Calculated properties

PBEsol run on cubic ZnCu₄Hf [No. 216], -1.5% uniaxial strain along [110] finished: volume per atom = 13.2 Å³/atom
WC run on tetragonal Mg₃BN₃ [No. 123] finished: volume per atom = 10.9 Å³/atom; vs expt.: Mg3BN3 (P63/mmc): volume = 12.46 Å³/atom (diffraction)
HSE06 run on CsCl-type NpAs finished: volume per atom = 23.3 Å³/atom; vs expt.: NpAs (Fm-3m): volume = 24.67 Å³/atom (diffraction)
PBEsol run on Sr4Ni3AuIn4 [Pm] finished: volume per atom = 23.3 Å³/atom
r2SCAN run on delta-VPO₅, +2% uniaxial strain along [001] finished: volume per atom = 12.8 Å³/atom; vs expt.: unstrained VPO5 (Pnma): volume = 11.87 Å³/atom (diffraction)
PET-OMAD-S (machine-learned potential) run on monoclinic HgZnPb₂Te₄ [No. 10], at 4.5 GPa finished: volume per atom = 26.7 Å³/atom
HSE06 run on rhombohedral PbCdO₃ [No. 148] finished: volume per atom = 14.0 Å³/atom
PBEsol run on monoclinic ZnCd₂PbSe₄ [No. 8], -0.8% biaxial strain in the (010) plane finished: volume per atom = 28.0 Å³/atom
HSE06 run on monoclinic Sn₅Co₂Y₄ [No. 12], -1% biaxial strain in the (010) plane finished: volume per atom = 22.7 Å³/atom
PET-MAD-S 1.6 (machine-learned potential) run on monoclinic ZrHfMg₂N₄ [No. 10] finished: volume per atom = 11.3 Å³/atom
PBEsol run on Ba3Pd2P4 [C2/m] finished: volume per atom = 23.1 Å³/atom
r2SCAN run on CuAlS2 [P42/m] finished: volume per atom = 23.6 Å³/atom; vs expt.: CuAlS2 (I-42d): volume = 18.57 Å³/atom (diffraction)
SevenNet-0 (machine-learned potential) run on tetragonal CuAg₃S₂ [No. 88], +0.8% biaxial strain in the (001) plane finished: volume per atom = 20.6 Å³/atom; vs expt.: unstrained CuAg3S2 (I41/amd): volume = 18.41 Å³/atom (diffraction)
PBEsol run on cubic Fe₄ReV [No. 216], +2% biaxial strain in the (001) plane finished: volume per atom = 11.5 Å³/atom
PET-OMat-S (machine-learned potential) run on orthorhombic SnZnAu₂Sr [No. 22], F222 order finished: volume per atom = 23.9 Å³/atom
LDA run on tetragonal BiCoRh₂ [No. 139], spins parallel finished: volume per atom = 14.7 Å³/atom
MACE-MPA-0 (machine-learned potential) run on Mg2LaBiO6 [R3], R3 order with 62% unlike pairs finished: volume per atom = 13.4 Å³/atom
r2SCAN+rVV10 run on tetragonal CuRuW [No. 107] finished: volume per atom = 13.6 Å³/atom
LDA run on tetragonal NiCo₅Fe₂ [No. 139], -3% uniaxial strain along [001] finished: volume per atom = 10.1 Å³/atom
PET-OMAD-S (machine-learned potential) run on orthorhombic Cu₃Ag₅ [No. 38] finished: volume per atom = 14.7 Å³/atom
HSE06 run on tetragonal Ru₅MnSi₄ [No. 123] (remark: not the ground state) finished: volume per atom = 12.6 Å³/atom
r2SCAN+rVV10 run on tetragonal Sn₂CoCa [No. 129], at 6 GPa finished: volume per atom = 20.5 Å³/atom
r2SCAN run on Ti4TaCrC4 [P3m1] (remark: doubtful) finished: volume per atom = 12.2 Å³/atom
PBEsol run on hexagonal SnKAs [No. 186], -2% biaxial strain in the (10-10) plane finished: volume per atom = 30.1 Å³/atom; vs expt.: unstrained SnKAs (P63mc): volume = 31.21 Å³/atom (diffraction)